First-principles data

According to M08-HX, trigonal Ca2MgSe3 (No. 164) (in the Ca2MgS3 lattice) has a calculated band gap of 4.98 eV.
According to MACE-MPA-0 (machine-learned potential), tetragonal AgGeP2 (No. 122) has a bulk modulus K of 60 GPa.
At the evGW@r²SCAN level, rhombohedral GePt2SiTi2 (No. 160) (-2.25% uniaxial strain parallel to [0001]) shows a calculated E_g^dir of 1.973 eV.
According to DFT-PBEsol, orthorhombic AlAsGaN (No. 17) (ε_biax = +2% in the (010) plane) (remark: doubtful) has an electrical resistivity at 300 K of 83.2 μΩ·cm.
At the DFT-PBEsol level, rhombohedral AlCdPSe (No. 160) shows a θ_D from elastic constants of 295.8 K.
According to DFT-r2SCAN, tetragonal cadmium orthosilicate (Cd2SiO4) (No. 121) (remark: without LO-TO splitting) has a highest-frequency Γ mode without LO–TO splitting of 905 cm^-1.
According to MACE-MPA-0 (machine-learned potential), Zr2SnN (P63/mmc) has a formation energy per atom of -1.14 eV per atom.
According to DFT-r2SCAN, orthorhombic ordered Ta0.5Nb0.5Sb (No. 25) has a volume of 21.2 A^3/atom.
At the PET-OMAD-S (machine-learned potential) level, Cu2CaCl4 (P-42m) shows a volume of 24.0 A^3/atom.
According to DFT (LDA), monoclinic CdHg2MgTe4 (No. 8) has a volume of 33.6 A^3/atom.
According to BLYP, O4Sc2Zn spinel has a volume of 12.6 A^3/atom.
According to SevenNet-0 (machine-learned potential), rhombohedral BiCl6CsCu2 (No. 148) (-3% uniaxial strain parallel to [0001]) has a volume of 33.9 A^3/atom.
At the DFT-r2SCAN level, rhombohedral B2CdO6Pb (No. 148) shows a volume of 11.3 A^3/atom.
At the PET-OMat-S (machine-learned potential) level, NbNiCo4 (F-43m) shows a bulk modulus K of 185 GPa.
As measured, Na2PdC2 (P-3m1) has a smallest direct gap of 2.09 eV (powder, diffuse reflectance). According to HSE12s, Na2PdC2 (P-3m1) has a calculated E_g^dir of 1.853 eV.
At the PET-MAD-S 1.6 (machine-learned potential) level, monoclinic AlIn3NP3 (No. 8) shows a softest optical mode frequency at q = 0 (negative if unstable) of 60.06 cm^-1.
According to DFT-PBEsol, K2RbSc3Se6 (Cm) has a calculated band gap of 1.34 eV.
At the PBEsol+SOC level, tetragonal NbPtSi2 (No. 129) (in the NbNiSi2 lattice) shows a DOS within ~0.2 eV of E_F of 0.446 states/eV per atom.
In the lab, MgTe (F-43m) at ambient pressure shows a band gap of 3.5 eV (quoted in the Experimental column of Table 1). According to DFT-HSE06, rhombohedral magnesium telluride (MgTe) (No. 160) (at 1 GPa) has a calculated E_g^dir of 3.406 eV.
According to PET-OMat-S (machine-learned potential), tetragonal magnesium tin nitride (MgSnN2) (No. 122) has a shear modulus (VRH average) of 62.87 GPa, a modulus of elasticity (Hill average) of 160.2 GPa, a stiffness matrix element C11 of 165.4 GPa, a stiffness matrix element C12 of 90.18 GPa, a stiffness matrix element C13 of 96.30 GPa and a stiffness matrix element C33 of 169.2 GPa.
According to PET-MAD-S 1.6 (machine-learned potential), La2TeSeF2 (Amm2) has a volume of 22.8 A^3/atom.
According to GFN1-xTB (tight binding), Ge2Si (I-4m2) has a volume of 23.5 A^3/atom.
According to GFN1-xTB (tight binding), tetragonal AsB2P (No. 122) (-3% uniaxial strain parallel to [110]) has a calculated E_g^dir of 1.467 eV.
At the DFT-PBEsol level, cristobalite-type aluminum phosphate (No. 82) (+2.25% strain along the [100] axis, no transverse cell relaxation) shows an energy relative to the unstrained structure of 1.182 meV/atom and a uniaxial stress (+ tensile, − compressive) of 1.499 GPa.